{"formula": "InP", "case": "film with its surfaces parallel to the (110) planes, ~12 Å thick, outermost P replaced by Sb", "xc": "LDA", "computed smallest direct gap [eV]": 0.402}
{"formula": "Hf2Se6Zr", "sg": "P-31m", "xc": "r²SCAN+D3(BJ)-ATM", "computed smallest direct gap [eV]": 1.622}
{"formula": "CaCN2", "sg": "R-3m", "case": "(11-20) surface, 5.6 Å film", "xc": "LDA", "computed smallest direct gap [eV]": 3.034}
{"formula": "MgO2Zn (11-20)", "sg": "P3m1", "case": "d_slab = 9.9 Å", "measured": "MgO2Zn (alloy, P63mc): band gap 4.5 eV (film)", "xc": "HSE06@PBE", "computed smallest direct gap [eV]": 3.750}
{"formula": "Hf2S8SnTi", "sg": "Pm", "case": "freestanding sheet, 2L", "xc": "PBE", "computed smallest direct gap [eV]": 0.820}
{"formula": "chalcopyrite CuGaSe2", "measured": "band gap 1.7 eV (chalcopyrite)", "xc": "HSEsol", "computed smallest direct gap [eV]": 1.026}
{"formula": "1T-Se2Sn", "case": "freestanding sheet, 3L", "measured": "bulk Se2Sn (CdI2 type, P-3m1): smallest direct gap 1.97 eV (single crystal, 77 K, allowed direct transitions, optical absorption edge)", "xc": "HSE06@PBE", "computed smallest direct gap [eV]": 1.531}
{"formula": "GeO4Sn (010)", "sg": "Cmmm", "case": "d_slab = 10.0 Å", "xc": "PW91", "computed smallest direct gap [eV]": 0.751}
{"formula": "In4SSeTe2", "sg": "Cm", "case": "freestanding sheet, 1 layer thick", "xc": "HSE06@PBE", "computed smallest direct gap [eV]": 1.622}
{"formula": "rutile SnO2", "sg": "P42/mnm", "case": "(001) surface, 8.0 Å film", "measured": "bulk SnO2 (P42/mnm): band gap 3.47 eV (298 K)", "xc": "HSE06@PBE", "computed smallest direct gap [eV]": 2.228}
{"formula": "Ga2TeSe", "sg": "P3m1", "measured": "GaTe0.5Se0.5 (alloy, monoclinic, C2/m): band gap 1.8 eV (nanostructure, photoluminescence)", "xc": "LDA", "computed smallest direct gap [eV]": 0.286}
{"formula": "HfSnS2Se2", "sg": "P2/m", "case": "sheet, 2 layers", "xc": "HSE06", "remark": "doubtful: the gap is so narrow that the bands may be crossed or inverted", "computed smallest direct gap [eV]": 0.914}